Calculated properties

SnZnSeTe (Pm), (001) in-plane biaxial strain of -1% by PET-OMat-S (machine-learned potential) -> volume 30.5 Å³ per atom
Ru5Pt (Pmmn), -0.75% biaxial strain in the (001) plane by DFT-PBEsol -> volume 13.4 Å³ per atom
Mg2CdSnSe4 (Pmm2) by rev-vdW-DF2 -> volume 27.6 Å³ per atom
FeCoNi₂B₂ (Fmm2), -1.2% uniaxial strain parallel to [010] by SevenNet-l3i5 (machine-learned potential) -> volume 8.8 Å³ per atom
rock-salt TiN (Fm-3m), +3% biaxial strain in the (001) plane by PET-MAD-S 1.6 (machine-learned potential) -> volume 10.0 Å³ per atom [experiment: unstrained TiN (Fm-3m): volume 9.49 Å³/atom (diffraction)]
NaAuSe (P4/nmm) by PET-MAD-S 1.6+D3(BJ) (machine-learned potential) -> volume 23.0 Å³ per atom
Sc₂GaAlN₄ (Cm), (001) in-plane biaxial strain of -4.5% by DFT-PBE -> volume 10.2 Å³ per atom
Gd2SiWO8 (I-4) by PET-OMat-S (machine-learned potential) -> volume 12.4 Å³ per atom